DFT results

When Li2AgUCl8 in P-1 is calculated with r2SCAN+U, the cell volume per atom is 27.8 Å³ per atom.
When HgZn2TeO6 in C2/c is calculated with r2SCAN, the cell volume per atom is 14.2 Å³ per atom.
When K3Dy2BiTe6 in C2/m is calculated with r2SCAN+rVV10, the cell volume per atom is 35.3 Å³ per atom.
When Ti5Pd3 in P4/mmm is calculated with r2SCAN, the cell volume per atom is 15.9 Å³ per atom.
When cesium sulfide in P63/mmc is calculated with r2SCAN+rVV10, the cell volume per atom is 36.9 Å³ per atom. Measurements on Cs2S (Pnma) find a volume of 39.93 Å³/atom (diffraction).
We ran r2SCAN on Y2Co2Sn in C2/c and found that its cell volume per atom is 20.3 Å³ per atom.
We ran r2SCAN on Li2PbBeO4 in I-4 and found that its cell volume per atom is 10.7 Å³ per atom.
We ran r2SCAN+U+rVV10 on Cs3KMn2Br9 in P-3m1 and found that its cell volume per atom is 33.7 Å³ per atom.
When RbCoFe2Cl8 in P-1 is calculated with r2SCAN+U+rVV10, the cell volume per atom is 26.2 Å³ per atom.
We ran r2SCAN on La2Pt3SnSi4 in P-4m2 and found that its cell volume per atom is 19.1 Å³ per atom.
When GePoO4 in I41/amd is calculated with r2SCAN, the cell volume per atom is 13.3 Å³ per atom.
When ThAu2Si2 in I4/mmm is calculated with r2SCAN, the cell volume per atom is 19.1 Å³ per atom.
When Zn2Pd3O8 in C2/m is calculated with r2SCAN, the cell volume per atom is 11.2 Å³ per atom.
We ran r2SCAN on LiPaNi4 in F-43m and found that its cell volume per atom is 13.3 Å³ per atom.
When W3NiRh4 in I4/mmm is calculated with r2SCAN, the cell volume per atom is 14.0 Å³ per atom.
We ran r2SCAN on Ti2TaMn2 in Cmcm and found that its cell volume per atom is 14.2 Å³ per atom.
We ran r2SCAN on BaYPd4In2 in P-6m2 and found that its cell volume per atom is 22.9 Å³ per atom.
When Ti3Zn in Pm-3m is calculated with r2SCAN, the cell volume per atom is 16.1 Å³ per atom.
We ran r2SCAN+U+rVV10 on Tl2MoSCl5 in I4mm and found that its cell volume per atom is 25.5 Å³ per atom.
When Ca2Rh3Ga in R-3m is calculated with r2SCAN, the cell volume per atom is 17.7 Å³ per atom.
We ran r2SCAN on RhCuGa4 in I41/amd and found that its cell volume per atom is 16.3 Å³ per atom.
We ran r2SCAN+rVV10 on Y5GeTe5 in C2/m and found that its cell volume per atom is 30.7 Å³ per atom.
We ran r2SCAN on TaV2C2 in R-3m and found that its cell volume per atom is 11.1 Å³ per atom.
When C8H8Cl3N3O4S2 in P-1 is calculated with r2SCAN+rVV10, the cell volume per atom is 11.8 Å³ per atom.
When Cu6AgGa6 in Immm is calculated with r2SCAN, the cell volume per atom is 14.0 Å³ per atom.
When CePu4O10 in I4/mmm is calculated with r2SCAN+U, the cell volume per atom is 13.2 Å³ per atom.
We ran r2SCAN on YCu8Ga4 in I4/mmm and found that its cell volume per atom is 13.8 Å³ per atom.
We ran r2SCAN on LaMgCu2Zn in I-4m2 and found that its cell volume per atom is 19.3 Å³ per atom.
When Mg2PdPt3Si4 in P-4m2 is calculated with r2SCAN, the cell volume per atom is 16.2 Å³ per atom.
When C12H28Cl2CuN4O10 in P-1 is calculated with r2SCAN+rVV10, the cell volume per atom is 8.1 Å³ per atom.
When Sc4Pd2PtAu in R-3m is calculated with r2SCAN, the cell volume per atom is 18.2 Å³ per atom.
We ran r2SCAN on Y2CoRh in P4/mmm and found that its cell volume per atom is 19.7 Å³ per atom.